Computed values

Compound, Space group, System, Theory, Remark, Result, experiment
Ta3Se4S2, -, sheet, PBE, -, DOS within ~0.4 eV of E_F 0.453 states/eV per atom, -
2H-gold, -, -, PBEsol, -, a-axis lattice constant 2.867 Å; cell parameter along the c axis 4.865 Å, "a = 2.9, c = 4.88 Å (diffraction)"
cubic indium(III) phosphide, F-43m, -, PBE, -, a-axis lattice constant 5.959 Å; mass density 4.577 g/cc; mean distance to the closest neighbouring atom 2.580 Å; average distance between P and its 4 nearest neighbours 2.580 Å, "a = 5.869 Å (zincblende, table headed low temperature), density 4.787 g/cm³ (300 K)"
antimony arsenide, R3m, "neutral interstitial C atom (C_i), 32-atom cell", LAK, -, DOS within ~0.4 eV of E_F 0.210 states/eV per atom, -
theta-Al2O3, C2/m, -, MACE-MPA-0 (machine-learned potential), -, mean atomic volume 9.7 Å^3/atom, volume 9.37 Å³/atom (diffraction)
In4BrClI2, Cm, -, PBE, doubtful: it includes the strain energy of another functional's geometry, E_f -0.66 eV per atom, -
InGaS3, R32, "Cd at the In position (Cd_In), 1 in 6", PBEsol, -, a-axis lattice constant 6.360 Å; cell parameter along the c axis 17.11 Å; mean dopant–neighbour distance over the 6 closest atoms 2.636 Å; ΔV/V (per-atom volumes) 0.028 %, -
ScAu2, -, "(001) film, about 13 Å thick, with Ag for the outermost Au", r2SCAN, -, work function Φ 4.30 eV, -
MgCd2S3(010) slab, Imm2, 6.1 Å film, r2SCAN, -, computed minimum direct energy gap 2.654 eV, -
Mg2SnSiN4, C2, "Ge substituting for Si, 1 in 4", HSE06@PBE, -, computed largest spacing between adjacent energy levels near the Fermi level 3.337 eV; computed gap between the highest occupied and lowest unoccupied levels 3.337 eV, -
copper iron diselenide, P3m1, -, PBE, without LO-TO splitting, highest Γ-point phonon frequency 263 cm-1, -
TiNbN2, P-6m2, -, MACE-MPA-0 (machine-learned potential), -, mean atomic volume 10.4 Å^3/atom, -
Au2In3Sn(10-11) slab, R-3m, 4.0 Å film, SevenNet-l3i5 (machine-learned potential), -, surface energy γ 0.46 J m⁻², -
CoPt2NiAl4, Amm2, "Fe at the Ni position (Fe_Ni), under +1.5% of biaxial strain in the (001) plane (on the ordered crystal's own axes), 1 in 4", r2SCAN, -, DOS within ~0.4 eV of E_F 0.345 states/eV per atom; electron spin polarization in an energy window around E_F -10.55 %; net spin magnetization integrated over the cell 7.253 μ_B; largest local magnetic moment (spin contribution) 1.584 μ_B, -
VGeO4(010) slab, Cmmm, 6.4 Å film, PBEsol, -, work function Φ 5.21 eV, -
tungsten disulphide, -, "vanadium at the W position in a sheet, 14.3% V", HSE06, "doubtful: the step to a band edge, which was taken from another method's bands, may not hold here", computed largest spacing between adjacent energy levels near the Fermi level 1.256 eV; computed gap between the highest occupied and lowest unoccupied levels 0.322 eV, -
zinc-blende aluminium phosphide, -, -, GFN1-xTB (tight binding), -, mean atomic volume 21.5 Å^3/atom, -
CaAl2Si2, P-3m1, "(11-20) surface, 8.3 Å film", MACE-MPA-0 (machine-learned potential), -, surface energy γ 0.94 J m⁻², -
ordered Mg0.5Zn0.5O, -, "(110) film, about 8 Å thick ({100} on the underlying cubic axes), with Fe for the outermost Zn", PBEsol, -, magnetization M 0.49 μ_B/atom, -
NbMoW2Te8, Pm, -, LDA, doubtful: it includes the strain energy of another functional's geometry, energy relative to the composition-weighted average of NbW3Te8 and NbMo3Te8 in their Pm forms 0.529 meV atom⁻¹, -
indium(II) telluride, -, "I at the Te position (I_Te) in a sheet, 25% I", PBE, -, computed largest spacing between adjacent energy levels near the Fermi level 0.932 eV; computed gap between the highest occupied and lowest unoccupied levels 0.000 eV, -
WSnSe4, Imma, -, PBEsol, -, mean atomic volume 25.4 Å^3/atom, -
zeta′-Au5Sn, -, "As at the Sn position (As_Sn), 1 in 4", PBEsol, doubtful, substitution energy 0.83 eV, -
ordered Ta0.5Nb0.5Al3, C2/m, "In at the Al position (In_Al) (next to 8 Al, 2 Nb and 2 Ta), 1 in 36", r2SCAN, doubtful: it includes the strain energy of another functional's geometry, substitution energy 1.19 eV, -